DFT results

revPBE predicts that Pb2ZrHfO6 in R3m (remark: doubtful: it includes the strain energy of another functional's geometry) has a heat of formation of -2.35 eV/atom.
MACE-MPA-0 (machine-learned potential) gives PdFeCo3Ni3 in P4mm (remark: without LO-TO splitting) a maximum zone-center phonon frequency (no LO-TO splitting) of 235 1/cm.
DFT (PBE) gives InGaS3 in R3c ((0001) in-plane biaxial strain of +1.6%, no out-of-plane cell relaxation) a mean NN distance of 2.453 angstrom, a minimum first-shell distance around S of 2.412 angstrom and a longest S–neighbour distance in the first coordination sphere of 2.726 angstrom.
DFT (PBEsol) predicts that W2MoSi6 in C222 (-0.75% uniaxial deformation along [100]) has a longest Mo–neighbour distance in the first coordination sphere of 2.677 angstrom and a mean lateral strain ε_lat of 0.145 %.
DFT (LDA) predicts that InGa4N5 in R3m (+1.5% equibiaxial strain in (0001)) has an out-of-plane strain normal to (0001) of -0.725 %.
rev-vdW-DF2 predicts that B6N5P in P-6m2 (remark: doubtful: the gap is so narrow that the bands may be crossed or inverted) has a calculated direct band gap of 0.084 eV.
DFT (PBE) predicts that ε-HfH2 in I4/mmm has a cell volume per atom of 8.7 Å^3/atom. Experiment gives it a volume of 8.77 Å³/atom (diffraction).
DFT (PBEsol) gives Fe6CoNi5 in P4/mmm (+3% equibiaxial strain in (001)) a cell volume per atom of 11.0 Å^3/atom.
DFT (PBEsol) predicts that Sn5Si7 in Cm has a heat of formation of 0.15 eV/atom.
DFT (PBE) predicts that ZrPtSi2 in Pmn21 has a heat of formation of -0.71 eV/atom.
BLYP gives Li2TaNbO6 in I4mm (+0.75% equibiaxial strain in (001)) a calculated direct band gap of 1.906 eV.
vdW-DF predicts that manganese(II) selenide (MnSe) in R-3m (-2% equibiaxial strain in (0001)) has a maximum atom-resolved spin moment of 4.319 μB.
hybrid DFT (HSE06) predicts that Ge4S2SeTe in Pm has a calculated direct band gap of 1.205 eV.
DFT (PBEsol) gives TaNbCN in R-3m (R-3m ordering, 25% unlike pairs) a cell volume per atom of 10.8 Å^3/atom.
PET-OMAD-S (machine-learned potential) gives PtPdTe2Se2 in Pm (P = 1 GPa) a cell volume per atom of 21.3 Å^3/atom.
rev-vdW-DF2 gives PbSi3C2Ge2 in P3m1 an electronic density of states near the Fermi level (within about 0.2 eV) of 0.178 states/eV per atom.